[DFT (r2SCAN)] Cs3GaF6 in P-1: mean electronic relative permittivity = 2.240, long-wavelength refractive index (mean over directions) = 1.497
[r2SCAN+D3(BJ)] rhombohedral KSr2O6I in R-3, biaxial ε_∥ = +0.75%, (11-20) plane: mean electronic relative permittivity = 3.067, long-wavelength refractive index (mean over directions) = 1.751
[r2SCAN+D3(BJ)-ATM] MgBi2O4 in C2/m: mean electronic relative permittivity = 4.923, long-wavelength refractive index (mean over directions) = 2.219
[r2SCAN+D4] Ca2AsP3N8 in P1: mean electronic relative permittivity = 4.292, long-wavelength refractive index (mean over directions) = 2.072
[DFT (r2SCAN)] monoclinic Na2AcYS4 in P2/m: mean electronic relative permittivity = 4.610, long-wavelength refractive index (mean over directions) = 2.147
[DFT (PBEsol)] monoclinic Li2SnGeSeS3 in Cm: mean electronic relative permittivity = 8.497, long-wavelength refractive index (mean over directions) = 2.915
[DFT (r2SCAN)] LuTaO4 in I41/a: mean electronic relative permittivity = 4.370, long-wavelength refractive index (mean over directions) = 2.090, birefringence (extraordinary less ordinary index) = -0.059; vs lab value: LuTaO4 (M'-type fergusonite, P2/a, P2/c): electronic permittivity 4.18 (ceramic, 300 K, infrared reflectivity fit)
[DFT (PBEsol)] 2H-barium nickelate, biaxial ε_∥ = +3%, (0001) plane (remark: doubtful): mean electronic relative permittivity = 6.070, long-wavelength refractive index (mean over directions) = 2.464
[DFT (PBEsol)] rhombohedral CaCd2ZnTe4 in R3m (remark: doubtful): mean electronic relative permittivity = 7.661, long-wavelength refractive index (mean over directions) = 2.768
[EV93] tetragonal Mg4SSe2Te in P-4m2, +1.6% strain along the [110] axis, no transverse cell relaxation: mean electronic relative permittivity = 4.380, long-wavelength refractive index (mean over directions) = 2.093
[DFT (r2SCAN)] Fr4Na4TeSe3 in I4mm: mean electronic relative permittivity = 4.047, long-wavelength refractive index (mean over directions) = 2.012, birefringence (extraordinary less ordinary index) = -0.010
[DFT-LDA] rhombohedral NaGeCl3 in R3c (remark: doubtful): mean electronic relative permittivity = 2.902, long-wavelength refractive index (mean over directions) = 1.703, birefringence (extraordinary less ordinary index) = -0.027
[SG4] rhombohedral Rb2HfCl6 (rubidium hafnium chloride) in R-3: mean electronic relative permittivity = 2.842, long-wavelength refractive index (mean over directions) = 1.686, birefringence (extraordinary less ordinary index) = 0.000
[DFT (PBEsol)] monoclinic HfSn5Se12 in C2 (remark: doubtful): mean electronic relative permittivity = 7.317, long-wavelength refractive index (mean over directions) = 2.705
[AK13] cubic Mg2C (dimagnesium carbide) in Fm-3m, biaxial ε_∥ = +2.25%, (110) plane: mean electronic relative permittivity = 8.217, long-wavelength refractive index (mean over directions) = 2.867
[DFT (PBEsol)] monoclinic CuZnScSe3 in Cm (remark: doubtful): mean electronic relative permittivity = 8.952, long-wavelength refractive index (mean over directions) = 2.992